Simulation summary

berlinite (AlPO4) [P3121] by r²SCAN => formation energy -2.83 eV per atom; vs observed: formation enthalpy -1734 kJ/mol (298.15 K, HF solution calorimetry of Juza et al.)
K2MgH4 [I4/mmm] by r2SCAN+rVV10 => formation energy -0.37 eV per atom
AgRuO4 [I41/a] by r²SCAN => formation energy -0.66 eV per atom
CsBa2Bi2O7 [I4/mmm] by GGA-PBEsol => formation energy -1.77 eV per atom
BeB2S4 [I-4] by r2SCAN+rVV10 => formation energy -0.70 eV per atom
Y7Ta3O18 [P-1] by r2SCANh => formation energy -3.67 eV per atom
RaMnO3 [P63/mmc] by r²SCAN => formation energy -2.57 eV per atom
Li5Si3 [R-3m] by r²SCAN => formation energy -0.18 eV per atom
K2Cu2SeS [P-6m2] by r2SCAN+rVV10 => formation energy -0.81 eV per atom
Al2B3 [R-3m] by r²SCAN => formation energy -0.03 eV per atom
LiVS2 [P63/mmc] by r2SCAN+rVV10 => formation energy -1.33 eV per atom
TiTa5Re4 [P4/mmm] by r²SCAN => formation energy -0.46 eV per atom
Ca2(O2)F2 [C2/m] by r2SCAN+rVV10 => formation energy -3.23 eV per atom
TeSeO4 [Pbam] by r2SCAN+rVV10 => formation energy -0.94 eV per atom
LiTbMgWN4 [Pc] by r²SCAN => formation energy -1.18 eV per atom
LiPrTe [I4/mmm] by r2SCAN+rVV10 => formation energy -1.19 eV per atom
YSc2Rh4Al [P4/mmm] by r²SCAN => formation energy -0.99 eV per atom
Ga7AsN6 [R3] by r²SCAN => formation energy -0.47 eV per atom
beta″-MgAl3 by r²SCAN => formation energy 0.01 eV per atom
CsNdS2 [P63/mmc] by r2SCAN+rVV10 => formation energy -2.14 eV per atom
AgBiTi2O6 [Pmc21] by optB86b-vdW => formation energy -2.30 eV per atom
CuCdMnPtO6 [Pmma] by r2SCAN+rVV10 => formation energy -1.28 eV per atom
BNSe [P21] by r2SCAN+rVV10 => formation energy -0.93 eV per atom
Sr2CeO4 [Pbca] by r²SCAN => formation energy -3.28 eV per atom
NaCu2VO4 [Pmn21] by r2SCAN+U => formation energy -1.66 eV per atom
LiCu [P-6m2] by r²SCAN => formation energy 0.04 eV per atom
Zr2CO [C2/c] by r²SCAN => formation energy -1.95 eV per atom
InAl3Sb4 [P-43m] by r2SCAN+rVV10 => formation energy -0.22 eV per atom
LiGa2AsSe2 [I-4m2] by r2SCAN+rVV10 => formation energy -0.82 eV per atom
IrPd2Ag [P4/mmm] by r²SCAN => formation energy 0.10 eV per atom
B8AsP [R3m] by r2SCAN+rVV10 => formation energy -0.24 eV per atom
YMo2Si [Cmcm] by r²SCAN => formation energy -0.31 eV per atom